{"compound": "BaSiTe3", "space_group": "P-1", "method": "PBEsol", "V/N [Å³/atom]": 34.8}
{"compound": "I6 Mg2 Mn1", "system": "neutral I monovacancy in a sheet, 36-atom supercell", "method": "r2SCAN", "distance between the outermost atomic planes [angstrom]": 3.479, "average outward displacement of the defect's nearest neighbors [angstrom]": 0.363, "maximum atomic displacement in the host lattice [angstrom]": 0.367}
{"compound": "Mg2 Pd1 Sc2", "space_group": "I4/mmm, No. 139", "method": "optB88-vdW", "DOS within ~0.2 eV of EF [states/eV per atom]": 0.693}
{"compound": "F6 In1 Mo1 Zn1", "space_group": "P312, No. 149", "method": "HSE12s", "net spin moment [μB per atom]": 0.33}
{"compound": "Ga3 Ir1 Y2", "space_group": "P63/mmc, No. 194", "method": "PBEsol", "remark": "without LO-TO splitting", "highest-frequency Γ mode without LO–TO splitting [cm-1]": 260}
{"compound": "As2 Ba1 Nb1 Ni1", "space_group": "I-4m2, No. 119", "system": "substitutional Sb impurity at the As site, 1 out of 10", "method": "r2SCAN", "lattice parameter a [angstrom]": 4.052, "lattice parameter c [angstrom]": 13.80, "average distance from the dopant site to its 4 nearest neighbors [angstrom]": 2.662, "lattice volume change on a per-atom basis [%]": 1.848}
{"compound": "VSnS4", "space_group": "Pmn21", "method": "HSE06+D3(BJ)", "largest local magnetic moment (spin contribution) [μB]": 1.095}
{"compound": "Al1 As6 Ga2 In3", "space_group": "Pmm2, No. 25", "system": "neutral As monovacancy (site 2 of 4), relative to the pure elements, supercell of 24 atoms", "method": "SCAN+rVV10", "remark": "doubtful: it includes the strain energy of another functional's geometry", "formation enthalpy [eV]": 2.84}
{"compound": "Fe1 Sc1 Zr2 (110)", "space_group": "Pnma, No. 62", "system": "d_slab = 7.7 Å", "method": "HSE06", "calculated electronic band gap [eV]": 0.00}
{"compound": "WPt3Ni", "space_group": "C2/c", "method": "WC", "remark": "doubtful: it includes the strain energy of another functional's geometry", "formation energy [eV atom⁻¹]": -0.25}
{"compound": "Hg1 K1 Se1", "system": "(001) thin film, thickness: approx. 7 Å, indexing: ordered cell, substitution: Rb for outermost K", "method": "LDA", "conduction band minimum below the vacuum level [eV]": 2.20}
{"compound": "D022 TaAl3", "space_group": "I4/mmm, No. 139", "lab value": "volume = 15.75 Å³/atom (293 K, diffraction)", "method": "PBEsol", "V/N [Å³/atom]": 15.6}
{"compound": "In2 N4 Sc1 Y1 (110)", "space_group": "P4mm, No. 99", "system": "d_slab = 11.7 Å", "method": "LDA", "conduction band minimum below the vacuum level [eV]": 3.49}
{"compound": "Am1 Cl3 (0001)", "space_group": "P63/m, No. 176", "system": "d_slab = 8.2 Å", "method": "HSE06", "largest local magnetic moment (spin contribution) [μB]": 5.797}
{"compound": "Ba4TeI4", "space_group": "C2/m", "system": "(001) surface, 10.3 Å film", "method": "r2SCAN", "surface energy γ [J/m2]": 0.14}
{"compound": "Al1 Cs2 F2 H3", "space_group": "Amm2, No. 38", "method": "MGGAC", "CBM effective mass [m_e]": 0.73}